Calculations on Bi3Sb [R3m] (+0.5% biaxial strain in the (0001) plane) with DFT (PBEsol) yield an a-axis lattice constant of 4.501 angstrom, a c of 22.91 angstrom, a D_calc of 9.280 g cm⁻³, an average nearest-neighbor distance of 3.047 angstrom, a shortest Sb nearest-neighbour distance of 3.020 angstrom and a maximum distance from Sb to its first-shell neighbors of 3.380 angstrom.
With DFT (PBE), we obtain for a sheet of ScSbSeTe₂ an a-axis lattice constant of 4.164 angstrom, an average nearest-neighbor distance of 2.870 angstrom and a z_max − z_min of the atomic positions of 6.920 angstrom.
Calculations on Sr5V3Cr2O15 [P-3m1] with PBE+U yield an a-axis lattice constant of 5.590 angstrom and a c of 11.51 angstrom.
Measurements on HGaO2 (orthorhombic, Pnma) at ambient pressure find a density of 5.23 g/cm³ (298 K). With DFT (PBE), we obtain for β-HGaO₂ (P = 10 GPa) an a-axis lattice constant of 2.957 angstrom, a length of lattice vector b of 4.275 angstrom, a c of 4.875 angstrom, a D_calc of 5.536 g cm⁻³, an average nearest-neighbor distance of 1.373 angstrom and a mean distance between the gallium site and the 6 closest atoms of 1.995 angstrom.
When unstrained InMg (L1_0, P4/mmm) is measured, a = 4.58 Å (face-centred tetragonal cell). With DFT (PBE), we obtain for InMg [P4/mmm, no. 123] (+1% biaxial strain parallel to (110)) an a-axis lattice constant of 3.265 angstrom, a c of 4.476 angstrom, a D_calc of 4.843 g cm⁻³, an average nearest-neighbor distance of 3.202 angstrom, a shortest Mg nearest-neighbour distance of 3.202 angstrom and a maximum distance from Mg to its first-shell neighbors of 3.265 angstrom.
Calculations on Ga₃Eu₃Er₂ [P6₃/mcm, no. 193] with PBE+U yield an a-axis lattice constant of 9.051 angstrom and a c of 6.617 angstrom.
With DFT (PBEsol), we obtain for HfZr2N3 [Cmcm] (-3% biaxial strain in the (001) plane) an a-axis lattice constant of 4.398 angstrom, a length of lattice vector b of 13.19 angstrom, a c of 4.592 angstrom, a D_calc of 10.05 g cm⁻³, an average nearest-neighbor distance of 2.184 angstrom and a shortest N nearest-neighbour distance of 2.164 angstrom.
Calculations on Al₂RuMo₅ [P-4m2, no. 115] with DFT (PBEsol) yield an a-axis lattice constant of 4.891 angstrom, a c of 4.916 angstrom, a D_calc of 8.964 g cm⁻³, an average nearest-neighbor distance of 2.511 angstrom, a shortest Al nearest-neighbour distance of 2.717 angstrom and a maximum distance from Al to its first-shell neighbors of 2.759 angstrom.
With PBE+D3(BJ), we obtain for ordered In₀.₅Ga₀.₅Se [R3m, no. 160] (+1% biaxial strain parallel to (0001)) an a-axis lattice constant of 3.935 angstrom, a c of 24.21 angstrom, a D_calc of 5.254 g cm⁻³, an average nearest-neighbor distance of 2.580 angstrom, a shortest Se nearest-neighbour distance of 2.528 angstrom and a maximum distance from Se to its first-shell neighbors of 2.639 angstrom.
With DFT (PBEsol), we obtain for SiGe5N8 [Cc] (-2.4% biaxial strain in the (001) plane) an a-axis lattice constant of 7.966 angstrom, a length of lattice vector b of 13.73 angstrom, a c of 5.996 angstrom, a D_calc of 5.098 g cm⁻³, an average nearest-neighbor distance of 1.784 angstrom and a shortest Si nearest-neighbour distance of 1.711 angstrom.
Calculations on ordered Cd₀.₅Zn₀.₅Te [R3m, no. 160] (P = 0.5 GPa) with DFT (PBE) yield an a-axis lattice constant of 4.499 angstrom, a c of 22.18 angstrom, a D_calc of 5.547 g cm⁻³, an average nearest-neighbor distance of 2.715 angstrom, a shortest Zn nearest-neighbour distance of 2.664 angstrom and a maximum distance from Zn to its first-shell neighbors of 2.721 angstrom.
Calculations on Ga₂Fe₁₅Pr₂C₃ [R-3m, no. 166] with DFT (PBE) yield an a-axis lattice constant of 8.798 angstrom and a c of 12.59 angstrom.
With DFT (PBE), we obtain for IrNi7Ge2Si6 [Pm] an a-axis lattice constant of 5.278 angstrom, a length of lattice vector b of 3.397 angstrom, a c of 11.53 angstrom, a D_calc of 7.367 g cm⁻³, an average nearest-neighbor distance of 2.319 angstrom and a ∠(a, c) of the conventional cell of 90.23 degrees.
Calculations on ordered InP₀.₄As₀.₆ [C2, no. 5] with DFT (r2SCAN) yield an a-axis lattice constant of 13.47 angstrom, a length of lattice vector b of 6.025 angstrom, a c of 9.523 angstrom, a D_calc of 5.230 g cm⁻³, an average nearest-neighbor distance of 2.585 angstrom and a ∠(a, c) of the conventional cell of 135.0 degrees.
Calculations on Ge₂V₂Te₅ [P-3m1, no. 164] (-1% biaxial strain parallel to (0001)) with rVV10 yield an a-axis lattice constant of 4.082 angstrom, a c of 16.77 angstrom, a D_calc of 6.074 g cm⁻³, an average nearest-neighbor distance of 2.860 angstrom, a shortest Ge nearest-neighbour distance of 2.978 angstrom and a maximum distance from Ge to its first-shell neighbors of 3.010 angstrom.
Calculations on Ni₃Co₂Si₁₀ [R-3m, no. 166] (+0.8% biaxial strain parallel to (0001)) with DFT (PBEsol) yield an a-axis lattice constant of 3.804 angstrom, a c of 46.18 angstrom, a D_calc of 4.949 g cm⁻³, an average nearest-neighbor distance of 2.288 angstrom, a shortest Ni nearest-neighbour distance of 2.300 angstrom and a maximum distance from Ni to its first-shell neighbors of 2.398 angstrom.
Calculations on SnZrS₂Se₂ [C2, no. 5] with DFT (PBE) yield an a-axis lattice constant of 8.662 angstrom, a length of lattice vector b of 10.54 angstrom, a c of 6.085 angstrom, a D_calc of 3.602 g cm⁻³, an average nearest-neighbor distance of 2.467 angstrom and a ∠(a, c) of the conventional cell of 134.2 degrees.
With DFT (PBEsol), we obtain for CrZrSr₂O₆ [P4/mmm, no. 123] an a-axis lattice constant of 4.008 angstrom, a c of 7.868 angstrom, a D_calc of 5.446 g cm⁻³ and an average nearest-neighbor distance of 2.096 angstrom.
Measurements on BaTiO3 (R3m) find a = 5.655, c = 6.953 Å (diffraction). Measurements on BaTiO3 (P4mm) find a density of 6 g/cm³ (300 K). With DFT (PBEsol), we obtain for rhombohedral barium metatitanate an a-axis lattice constant of 5.658 angstrom, a c of 6.956 angstrom, a D_calc of 6.025 g cm⁻³, an average nearest-neighbor distance of 2.061 angstrom, a shortest O nearest-neighbour distance of 1.883 angstrom and a maximum distance from O to its first-shell neighbors of 1.883 angstrom.
With PBE+U, we obtain for CrNa₆O₅ [Cmcm, no. 63] an a-axis lattice constant of 10.36 angstrom, a length of lattice vector b of 5.611 angstrom and a c of 10.60 angstrom.
With DFT (PBE), we obtain for ScYSb₄ [Amm2, no. 38] (P = 0.5 GPa) an a-axis lattice constant of 4.395 angstrom, a length of lattice vector b of 4.303 angstrom, a c of 16.40 angstrom, a D_calc of 6.646 g cm⁻³, an average nearest-neighbor distance of 3.113 angstrom and a shortest Sb nearest-neighbour distance of 3.076 angstrom.
Calculations on Sc₃Y₂N₅ [I4/mmm, no. 139] with DFT (PBEsol) yield an a-axis lattice constant of 3.294 angstrom, a c of 23.09 angstrom, a D_calc of 5.072 g cm⁻³ and an average nearest-neighbor distance of 2.238 angstrom.
In experiments on PdNa2C2 (P-3m1), a = 4.464 Å (powder diffraction). Calculations on PdNa₂C₂ [P-3m1, no. 164] with DFT (PBEsol) yield an a-axis lattice constant of 4.459 angstrom, a c of 5.211 angstrom, a D_calc of 3.265 g cm⁻³, an average nearest-neighbor distance of 1.952 angstrom, a shortest C nearest-neighbour distance of 1.269 angstrom and a maximum distance from C to its first-shell neighbors of 1.269 angstrom.
Calculations on Hf3ZrTa2N6 [C2] (+2.4% uniaxial strain along [001]) with DFT (PBE) yield an a-axis lattice constant of 9.299 angstrom, a length of lattice vector b of 5.337 angstrom, a c of 6.461 angstrom, a D_calc of 12.89 g cm⁻³, an average nearest-neighbor distance of 2.227 angstrom and a shortest Hf nearest-neighbour distance of 2.225 angstrom.
With rev-vdW-DF2, we obtain for Al2B2N3P [P-6m2] an a-axis lattice constant of 3.289 angstrom, a c of 10.88 angstrom, a D_calc of 2.421 g cm⁻³ and an average nearest-neighbor distance of 1.899 angstrom.
Calculations on ordered Zr₀.₇₅Ti₀.₂₅O₂ [Amm2, no. 38] with DFT (PBE) yield an a-axis lattice constant of 3.582 angstrom, a length of lattice vector b of 7.120 angstrom, a c of 10.59 angstrom, a D_calc of 5.527 g cm⁻³, an average nearest-neighbor distance of 2.010 angstrom and a shortest O nearest-neighbour distance of 1.934 angstrom.
Calculations on Ga₇Fe₂Mg₃ [C2/c, no. 15] with DFT (PBE) yield an a-axis lattice constant of 9.120 angstrom, a length of lattice vector b of 9.419 angstrom, a c of 9.550 angstrom and a ∠(a, c) of the conventional cell of 92.60 degrees.
Calculations on Mo₃WHf₂N₆ [P3m1, no. 156] (P = 2 GPa) with DFT (r2SCAN) yield an a-axis lattice constant of 2.906 angstrom, a c of 17.25 angstrom, a D_calc of 12.01 g cm⁻³, an average nearest-neighbor distance of 2.197 angstrom, a shortest N nearest-neighbour distance of 2.172 angstrom and a maximum distance from N to its first-shell neighbors of 2.261 angstrom.
Calculations on Al₄NiCoRu₂ [R-3m, no. 166] with DFT (PBEsol) yield an a-axis lattice constant of 4.126 angstrom, a c of 20.19 angstrom, a D_calc of 7.158 g cm⁻³ and an average nearest-neighbor distance of 2.509 angstrom.
Experimentally, In2O3 (Pbcn) has a = 7.929, b = 5.482, c = 5.59 Å (powder, on the paper's own axes). Experimentally, unstrained In2O3 (cubic, Ia-3) has a density of 7.12 g/cm³. Calculations on In2O3 [Pbcn] (-1.5% biaxial strain in the (100) plane) with DFT (PBE) yield an a-axis lattice constant of 8.225 angstrom, a length of lattice vector b of 5.509 angstrom, a c of 5.600 angstrom, a D_calc of 7.268 g cm⁻³, an average nearest-neighbor distance of 2.151 angstrom and a shortest In nearest-neighbour distance of 2.146 angstrom.
With DFT (PBE), we obtain for Ti₂CaBaO₆ [Amm2, no. 38] an a-axis lattice constant of 7.843 angstrom, a length of lattice vector b of 5.633 angstrom, a c of 5.712 angstrom, a D_calc of 4.857 g cm⁻³ and an average nearest-neighbor distance of 2.026 angstrom.
Calculations on ordered W₀.₂₅Mo₀.₇₅ [Pmma, no. 51] with DFT (PBEsol) yield an a-axis lattice constant of 3.138 angstrom, a length of lattice vector b of 4.438 angstrom, a c of 8.878 angstrom, a D_calc of 12.67 g cm⁻³ and an average nearest-neighbor distance of 2.715 angstrom.